DFT results

Calculations on HfNb<sub>2</sub>P [Cmcm, #63] (under an applied pressure of 10 GPa) with DFT (PBEsol) yield a density of states within about 0.2 eV of the Fermi level of 0.466 states/eV per atom. With r2SCAN meta-GGA, we obtain for BaEuAg2Cu2Ge4 [C222] (+2% uniaxial strain along [001]) (remark: doubtful) a density of states within about 0.2 eV of the Fermi level of 0.532 states/eV per atom. With HSE06 hybrid DFT, we obtain for Pt<sub>2</sub>In [P6<sub>3</sub>/mmc, #194] (under an applied pressure of 10 GPa) a density of states within about 0.2 eV of the Fermi level of 0.196 states/eV per atom. With SCAN+rVV10, we obtain for Heusler MnPd<sub>2</sub>In (under biaxial strain of +3% in the (001) plane) a density of states within about 0.2 eV of the Fermi level of 0.428 states/eV per atom, a mean Fermi velocity of 7.674 10⁵ m/s, a spin polarisation near the Fermi level of -19.39 % and a largest spin moment on one atom of 4.150 μB. In the lab, unstrained MnPd2In (cubic, Fm-3m) shows an ordered moment of 4.3 μB (for Mn, 4.2 K). Calculations on P [R-3m, #166] (initial space group C2/m) with PBEsol+D3(BJ) yield a density of states within about 0.2 eV of the Fermi level of 0.146 states/eV per atom. With TM, we obtain for Mg<sub>2</sub>TlAl<sub>2</sub> [P2/m, #10] (remark: doubtful) a density of states within about 0.2 eV of the Fermi level of 0.357 states/eV per atom. With optB88-vdW+SOC, we obtain for ZnIr<sub>2</sub>Ge [Fm-3m, #225] a density of states within about 0.2 eV of the Fermi level of 0.386 states/eV per atom. With DFT (PBEsol), we obtain for B2 PtAl [Pm-3m, #221] a density of states within about 0.2 eV of the Fermi level of 0.337 states/eV per atom and a mean Fermi velocity of 9.365 10⁵ m/s. With rev-vdW-DF2, we obtain for Co<sub>2</sub>S [Cmcm, #63] (under an applied pressure of 2 GPa) a density of states within about 0.2 eV of the Fermi level of 1.016 states/eV per atom. With DFT (PBEsol), we obtain for CoPt [P-3m1, #164] (under biaxial strain of -0.5% in the (0001) plane) a density of states within about 0.2 eV of the Fermi level of 0.709 states/eV per atom, a mean Fermi velocity of 4.918 10⁵ m/s, a spin polarisation near the Fermi level of -44.91 %, a largest spin moment on one atom of 1.835 μB, an orbital moment of the most magnetic element of 0.080 μB and an energy relative to the unstrained cell of 1.034 meV/atom. In experiments on unstrained CoPt (P4/mmm), the ordered moment is 1.7 μB (powder, for Co, neutron diffraction). Calculations on Pt<sub>4</sub>GeSi [P4/mmm, #123] with WC yield a density of states within about 0.2 eV of the Fermi level of 0.265 states/eV per atom. Calculations on Zr<sub>2</sub>Pt<sub>2</sub>GaAl [P-6m2, #187] (shear strain of +6.75% between the [1-100] and [0001] directions) with r2SCAN meta-GGA yield a density of states within about 0.2 eV of the Fermi level of 0.581 states/eV per atom, an energy relative to the unstrained cell of 12.15 meV/atom and a shear stress of 3.225 GPa. With optPBE-vdW, we obtain for IrFeZn6 [Pmm2] (remark: not the ground state) a density of states within about 0.2 eV of the Fermi level of 0.564 states/eV per atom, a spin polarisation near the Fermi level of -40.24 % and a largest spin moment on one atom of 2.123 μB. With TM, we obtain for D03-ordered Fe<sub>3</sub>Al ([111] axis strained uniaxially by -3.6%) a density of states within about 0.2 eV of the Fermi level of 0.840 states/eV per atom, a mean Fermi velocity of 2.506 10⁵ m/s, a spin polarisation near the Fermi level of -46.82 %, a largest spin moment on one atom of 2.315 μB, an energy relative to the unstrained cell of 19.36 meV/atom and a uniaxial stress, positive in tension of -15.38 GPa. Experimentally, unstrained Fe3Al (D03, Fm-3m) has an ordered moment of 1.46 μB (for Fe, Fe1 site). With MS0, we obtain for Ta3B4 [Immm] a density of states within about 0.2 eV of the Fermi level of 0.263 states/eV per atom. Calculations on Sr<sub>6</sub>IrO [P-31m, #162] with r2SCAN meta-GGA yield a density of states within about 0.2 eV of the Fermi level of 0.623 states/eV per atom, a shear modulus (Hill average) of 7.20 GPa, a Young's modulus (Hill average) of 19.06 GPa, an elastic constant C11 of 30.06 GPa, an elastic constant C12 of 9.40 GPa and an elastic constant C13 of 6.77 GPa. With rev-vdW-DF2, we obtain for Ti<sub>3</sub>SeTe<sub>5</sub> [P3m1, #156] a density of states within about 0.2 eV of the Fermi level of 0.494 states/eV per atom. With HSE06 hybrid DFT, we obtain for Ca<sub>2</sub>Ir<sub>4</sub>ZnSn<sub>3</sub> [P-4m2, #115] a density of states within about 0.2 eV of the Fermi level of 0.312 states/eV per atom. With HSEsol, we obtain for YAu2Sn2 [P4/nmm] (on the lattice of YCu2Sn2) a density of states within about 0.2 eV of the Fermi level of 0.277 states/eV per atom. With DFT (PBEsol), we obtain for Ca2LaInSi [I4mm] a density of states within about 0.2 eV of the Fermi level of 1.017 states/eV per atom. Calculations on Mn<sub>2</sub>PdNiSb<sub>2</sub> [R3m, #160] (under biaxial strain of +2% in the (0001) plane) with DFT (PBEsol) yield a density of states within about 0.2 eV of the Fermi level of 0.280 states/eV per atom, a spin polarisation near the Fermi level of 74.13 %, a largest spin moment on one atom of 3.779 μB, an energy relative to the unstrained cell of 7.504 meV/atom and a mean in-plane stress, positive in tension of 3.404 GPa. Calculations on Ti<sub>5</sub>CuAl<sub>4</sub> [P4/mmm, #123] with DFT-LDA yield a density of states within about 0.2 eV of the Fermi level of 0.879 states/eV per atom. With r2SCAN meta-GGA, we obtain for CrB-type TaB (+1% (001) biaxial strain, out-of-plane dimension fixed) a density of states within about 0.2 eV of the Fermi level of 0.204 states/eV per atom, a mean Fermi velocity of 6.794 10⁵ m/s, an energy relative to the unstrained cell of 4.827 meV/atom and a mean in-plane stress, positive in tension of 6.867 GPa. Calculations on Nb<sub>3</sub>Fe<sub>2</sub>Au [P4/mmm, #123] with HSE06 hybrid DFT yield a density of states within about 0.2 eV of the Fermi level of 0.600 states/eV per atom, a spin polarisation near the Fermi level of 21.73 % and a largest spin moment on one atom of 2.949 μB.